First-principles data

PBEsol gives KScTi2O6 in I-42m a formation enthalpy of -2.98 eV per atom.
MACE-MPA-0 (machine-learned potential) gives Ni3Ag3Sn2 in Amm2 a volume of 16.2 Å^3/atom.
LDA gives a 2D slab of MgGeSe3 (constrained to the CdGeSe3 lattice) (remark: doubtful) an electron work function of 6.70 eV.
PBE gives MgS2 in R-3m (started as C2/m) (remark: doubtful) a low-frequency dielectric constant of 9.3.
GFN1-xTB (tight binding) predicts that CoNi3GeSi3 in Pm (+3% biaxial strain in the (010) plane) (remark: doubtful: it relaxed to a cell whose proportions differ from the given one's by over 8%) has an E_strain of 8.364 meV/atom and an average in-plane stress (tensile positive) of 3.260 GPa.
As measured, NbCl4 (C2/m) at ambient pressure has a volume of 24.57 Å³/atom (diffraction). PBE+D3(BJ) predicts that NbCl4 in C2/m (pressurized to 2 GPa) has a volume of 22.3 Å^3/atom.
PET-OMat-S (machine-learned potential) predicts that AuAg3 in Cmmm (+1.5% [001] uniaxial strain) has an E_strain of 0.501 meV/atom and a σ_uniaxial (tensile > 0) of 0.610 GPa.
PBE+D3 gives CsPbI3 in Pm-3m a harmonic mean of the directional hole effective masses of 0.112 m_0.
GW (G0W0@PBE) predicts that Hf2ZrSiO8 in I-4m2 (under biaxial strain of +1.5% in the (001) plane) has a calculated minimum vertical band gap of 6.039 eV.
MACE-MPA-0 (machine-learned potential) gives rock-salt PbTe in Fm-3m (+1.2% uniaxial strain along [001]) an E_strain of 1.347 meV/atom and a σ_uniaxial (tensile > 0) of 1.000 GPa.
Experiment gives unstrained BaMoP2O8 (monoclinic yavapaiite-type, C2/m) an ordered moment of 1.42 μB (for Mo, 1.5 K, neutron powder diffraction). HSE06 gives BaMoP2O8 in C2/m (+2% uniaxial strain along [001]) a maximum local spin moment of 1.711 Bohr magnetons.
PBEsol gives Hg4Cr2As3I3 in Pm (ferromagnetic order) a net spin moment of 0.66 μ_B/atom.